DFT results

We ran WC on CdHgSSe (P3m1) (-3% biaxial strain in the (0001) plane) and found that its total energy per atom referenced to zero strain is 14.53 meV atom⁻¹ and its average in-plane normal stress (+ tensile, − compressive) is -2.668 GPa.
When Sr5Zn4Al (P4/mmm) is calculated with SevenNet-l3i5 (machine-learned potential), the formation energy per atom is -0.16 eV atom⁻¹.
When InGaAl2O6 (R3) is calculated with PBEsol, the formation energy per atom is -2.44 eV atom⁻¹.
We ran PBE+D3(BJ) on Y2Te2S (R-3m) (on the lattice of Bi2Te2S) and found that its lowest optical phonon frequency at Γ (imaginary shown as negative) is 47.94 cm^-1.
When rhombohedral Li<sub>3</sub>GaO<sub>3</sub> (#155) is calculated with PBEsol, the calculated density is 2.432 g/cm^3, the mean NN distance is 1.802 angstrom, the unit-cell edge length a is 10.28 angstrom, the c-axis length is 3.099 angstrom and the ⟨d⟩ from the Li site to its 2 NNs is 1.831 angstrom.
When trigonal GaAlAs<sub>2</sub> (#156) (on the lattice of GaAlP2) is calculated with PBE, the mean NN distance is 2.383 angstrom and the ⟨d⟩ from the As site to its 4 NNs is 2.384 angstrom.
When rhombohedral Li<sub>2</sub>ClI (#166) (-2.4% biaxial strain in the (10-10) plane) is calculated with HSE06@PBE, the computed E<sub>g</sub> (direct) is 4.169 eV.
When tetragonal LaPdRuSn<sub>2</sub> (#119) (+0.8% uniaxial strain along [001]) is calculated with PBE, the density of states N(E) averaged over approximately E<sub>F</sub> ± 0.2 eV is 0.704 states/eV per atom, the total energy per atom referenced to zero strain is 0.066 meV atom⁻¹ and the uniaxial stress (tension positive) is 0.475 GPa.
When 2H-SiC (P63mc) (-3% uniaxial strain along [1-100]) is calculated with LDA, the atomic volume is 10.0 Å3/atom. Experimentally, unstrained SiC (P63mc) has a volume of 10.34 Å³/atom (diffraction).
We ran HSE06@PBE on orthorhombic HfSn<sub>3</sub>O<sub>8</sub> (#65) (-0.5% biaxial strain in the (001) plane) and found that its computed E<sub>g</sub> (direct) is 3.371 eV.
We ran PBEsol on trigonal Ba<sub>2</sub>TiNbSe<sub>6</sub> (#164) (on the lattice of Ba2TiNbS6) (remark: doubtful) and found that its density of states at the Fermi level is 0.177 states/eV per atom.
When monoclinic NbWMo<sub>2</sub>S<sub>8</sub> (#8) (+2.4% uniaxial strain along [010], other dimensions held) is calculated with PBE+D3(BJ) (remark: doubtful: the average over energy may be far from the value at the Fermi level itself, and can even change the other way), the density of states N(E) averaged over approximately E<sub>F</sub> ± 0.4 eV is 0.233 states/eV per atom.
When orthorhombic MgCdPCl (#25) is calculated with PBE, the atomic volume is 27.2 Å3/atom.
When tetragonal SrInSi<sub>2</sub> (#123) (at 0.5 GPa) is calculated with PET-OMat-S (machine-learned potential), the atomic volume is 22.6 Å3/atom.
We ran GW (G₀W₀@PBE) on tetragonal NaLaZr<sub>2</sub>O<sub>6</sub> (#123) and found that its computed band gap is 4.47 eV.
When BaSrZr2O6 (Amm2) is calculated with HSE06@PBE, the computed E<sub>g</sub> (direct) is 5.501 eV.